crystal & space group & case & method & remark & result & expt. \\
\hline
YTaO4 & Cmmm & - & HSE06 & - & calculated band gap 4.17 eV & YTaO4 (phase not stated): optical gap = 5.0 eV (luminescence excitation spectrum) \\
K4SnTe4 & P-43m & - & PBEsol & - & formation energy -0.73 eV/atom & - \\
ordered HgS$_{0.5}$Se$_{0.5}$ & P$\bar{4}$m2, #115 & (001) in-plane biaxial strain of -0.5% & PBE & - & volume 28.8 Å³/atom & - \\
BeZn2S2Se & P3m1 & - & PBE & - & volume 19.4 Å³/atom & - \\
PbSi$_{3}$Ge$_{4}$ & P3m1, #156 & - & PBEsol & - & formation energy 0.17 eV/atom & - \\
WMoS$_{2}$Se$_{2}$ & - & nanosheet, ε$_{biax}$ = +0.8% in plane & HSE06 & doubtful & electron affinity 3.74 eV & - \\
In$_{2}$AlPAs$_{2}$ & Cm, #8 & - & PET-MAD-S 1.6 (machine-learned potential) & - & volume 25.5 Å³/atom & - \\
Mg3Cd2O5 & I4/mmm & -1.2% biaxial strain in the (100) plane & LAK & - & electron effective mass 0.28 m_e & - \\
NaBiSn$_{2}$O$_{6}$ & P4mm, #99 & - & PBE & - & volume 14.9 Å³/atom & - \\
CSi$_{7}$ & Amm2, #38 & - & PET-OMat-S (machine-learned potential) & - & formation energy 0.19 eV/atom & - \\
In3BP4 & P-43m & at 1.5 GPa & PBE & - & calculated smallest direct gap 0.962 eV & - \\
fct FePt & - & - & EAM (force field) & - & shear modulus (Hill average) 58.26 GPa; Young's modulus (Hill average) 160.2 GPa; elastic constant C11 318.3 GPa; elastic constant C12 140.6 GPa; elastic constant C13 193.8 GPa; elastic constant C33 237.7 GPa & - \\
Zn$_{6}$SSe$_{5}$ & R3, #146 & - & PBEsol & - & static dielectric constant 9.8 & - \\
fluorite TiO$_{2}$ & Fm$\bar{3}$m, #225 & - & r2SCAN+SOC & - & calculated band gap 1.48 eV & TiO2 (phase not stated): band gap = 3.2 eV \\
CsYMoWO$_{8}$ & P3m1, #156 & - & CHGNet 0.3.0 (machine-learned potential) & - & shear modulus (Hill average) 8.02 GPa; Young's modulus (Hill average) 20.30 GPa; elastic constant C11 46.64 GPa; elastic constant C12 23.66 GPa; elastic constant C13 6.10 GPa; elastic constant C33 9.95 GPa & - \\
Cs2Se3 & Cmc21 & - & PBEsol & - & formation energy -0.84 eV/atom & - \\
ordered GaTe$_{0.5}$Se$_{0.5}$ & - & nanosheet & r2SCAN & without LO-TO splitting & highest zone-center phonon 294 cm-1 & - \\
AgCu$_{3}$Ni$_{2}$Sn$_{2}$ & Amm2, #38 & under 8 GPa pressure & PBEsol & - & density of states within about 0.2 eV of the Fermi level 0.429 states/eV per atom & - \\
Sc$_{2}$AlGaP$_{4}$ & P3m1, #156 & - & MACE-MPA-0 (machine-learned potential) & - & bulk modulus 67 GPa & - \\
ordered ZnS$_{0.5}$Se$_{0.5}$ & Pmn2$_{1}$, #31 & - & PET-MAD-S 1.6 (machine-learned potential) & without LO-TO splitting & highest zone-center phonon 312 cm-1 & - \\
KInClBr & P4mm, #99 & - & r2SCAN & - & electron effective mass 0.36 m_e & - \\
BaAuTeF & P4/nmm & - & SevenNet-l3i5 (machine-learned potential) & - & formation energy -1.90 eV/atom & - \\
HgAgBrI & P3m1 & at 1.5 GPa & PBE+D3(BJ) & - & volume 27.8 Å³/atom & - \\
InAlN2 & P3m1 & +1% biaxial strain in the (0001) plane, other dimensions held & GW (G₀W₀@PBEsol) & - & calculated band gap 1.89 eV & Al0.5In0.5N (alloy, wurtzite, P63mc): optical gap = 2.56 eV (film, sputtered on sapphire, degenerate n-type 10^20-10^21 cm-3, Burstein-Moss shifted) \\
MnFeCoPd & P4mm, #99 & - & WC & - & magnetic moment 1.71 μB/atom & - \\
MoAs$_{2}$ & I4/mmm, #139 & - & LDA & - & volume 15.5 Å³/atom & MoAs2 (C2): volume = 16.77 Å³/atom (diffraction) \\
CeZn5 & P6/mmm & +1.2% biaxial strain in the (11-20) plane & PBEsol & - & volume 16.9 Å³/atom & unstrained CeZn5 (P6/mmm): volume = 18.06 Å³/atom (diffraction) \\
Al$_{2}$B$_{2}$N$_{3}$Sb & Amm2, #38 & under 4 GPa pressure & PBEsol & - & lattice constant a 2.898 Å; lattice constant b 7.545 Å; lattice constant c 9.868 Å; density 3.685 g/cm³; mean distance to the nearest neighbour 1.647 Å; shortest distance from B to its first shell of neighbours 1.431 Å & - \\
Nb$_{5}$Si$_{3}$ & I4/mcm, #140 & (001) plane strained biaxially by +3%, remaining dimensions unchanged & PBEsol & - & mean distance to the nearest neighbour 2.606 Å; shortest distance from Nb to its first shell of neighbours 2.620 Å; longest distance from Nb to its first shell of neighbours 3.282 Å & - \\
DyFe6Ni4Si2 & Immm & - & PBE & - & volume 12.4 Å³/atom & - \\
ScIn3O6 & P-3m1 & - & PBE & - & lowest optical phonon at the zone centre (negative if imaginary) -63.06 cm⁻¹ & - \\
ScVB$_{4}$ & Pmmm, #47 & - & PBE & - & formation energy -0.81 eV/atom & - \\